| Crystal | Symmetry | Case | observed | Method | Remark | Result |
|---|---|---|---|---|---|---|
| rhombohedral Ga3In2Sb5 | R3m, rhombohedral | - | - | LDA | - | near-Fermi-level density of states (DOS, window half-width ≈ 0.2 eV) 0.033 states/eV per atom |
| tetragonal PdBi2 | - | -3.6% uniaxial strain along [110] | - | LDA (VWN) | - | near-Fermi-level density of states (DOS, window half-width ≈ 0.2 eV) 0.405 states/eV per atom; Fermi-surface average of vF 8.897 10⁵ m/s |
| trigonal InPdNiAu | P3m1, trigonal | - | - | PBEsol | doubtful | near-Fermi-level density of states (DOS, window half-width ≈ 0.2 eV) 0.862 states/eV per atom; Fermi-surface average of vF 3.247 10⁵ m/s |
| orthorhombic YLaTe6 | Amm2, orthorhombic | +0.8% biaxial strain in the (001) plane | - | PBE+D3(BJ) | doubtful | near-Fermi-level density of states (DOS, window half-width ≈ 0.2 eV) 0.271 states/eV per atom |
| cubic GaSc3B | Pm-3m, cubic | at 6 GPa | - | WC | - | near-Fermi-level density of states (DOS, window half-width ≈ 0.2 eV) 1.173 states/eV per atom |
| cubic FeNi | Pm-3m, cubic | - | Fe0.5Ni0.5 (alloy, Fm-3m): ordered moment = 2.54 μB (single crystal, for Fe, 300 K, disordered, neutron scattering) | PBEsol | - | near-Fermi-level density of states (DOS, window half-width ≈ 0.2 eV) 1.595 states/eV per atom; Fermi-surface average of vF 2.635 10⁵ m/s; degree of spin polarisation around EF -79.12 %; largest single-site spin moment (m_max) 2.724 Bohr magnetons |
| MnZnTe2 | R-3m | +1.6% uniaxial strain along [0001] | - | PBE | - | near-Fermi-level density of states (DOS, window half-width ≈ 0.2 eV) 0.494 states/eV per atom; Fermi-surface average of vF 4.993 10⁵ m/s; degree of spin polarisation around EF 0.97 %; largest single-site spin moment (m_max) 3.655 Bohr magnetons |
| orthorhombic V2ZrN3 | Immm, orthorhombic | - | - | PBEsol | - | near-Fermi-level density of states (DOS, window half-width ≈ 0.2 eV) 0.714 states/eV per atom |
| trigonal Ga2BAsSb2 | P3m1, trigonal | - | - | r2SCAN+rVV10+SOC | doubtful | near-Fermi-level density of states (DOS, window half-width ≈ 0.2 eV) 0.020 states/eV per atom |
| trigonal ReMoS2Se2 | P3m1, trigonal | - | - | optB86b-vdW | - | near-Fermi-level density of states (DOS, window half-width ≈ 0.2 eV) 0.487 states/eV per atom |
| trigonal NiCoSe2 | P-3m1, trigonal | -1% biaxial strain in the (0001) plane | - | WC | - | near-Fermi-level density of states (DOS, window half-width ≈ 0.2 eV) 0.852 states/eV per atom; Fermi-surface average of vF 3.259 10⁵ m/s |
| trigonal CoCd2MgO4 | P3m1, trigonal | - | - | PBEsol+U | not the ground state; doubtful | near-Fermi-level density of states (DOS, window half-width ≈ 0.2 eV) 0.017 states/eV per atom |
| monoclinic WHfN | Cm, monoclinic | - | - | rev-vdW-DF2 | - | near-Fermi-level density of states (DOS, window half-width ≈ 0.2 eV) 0.313 states/eV per atom |
| Cu2In3Sn | Amm2 | at 4.5 GPa | - | PBEsol | - | near-Fermi-level density of states (DOS, window half-width ≈ 0.2 eV) 0.361 states/eV per atom |
| PtPdSi4 | R-3m | +4.5% shear strain between [1-100] and [0001] | - | RPBE | - | near-Fermi-level density of states (DOS, window half-width ≈ 0.2 eV) 0.425 states/eV per atom |
| fcc Co | - | started as Fmmm | Co (cubic close-packed (fcc), nanocrystalline, Fm-3m): ordered moment = 1.8 μB (film, 21.6 nm, for Co, 300 K, SQUID magnetometry) | PBEsol | - | near-Fermi-level density of states (DOS, window half-width ≈ 0.2 eV) 1.125 states/eV per atom; Fermi-surface average of vF 3.856 10⁵ m/s; degree of spin polarisation around EF -73.22 %; largest single-site spin moment (m_max) 1.707 Bohr magnetons; ΔE vs. BCC -95.76 meV atom⁻¹ |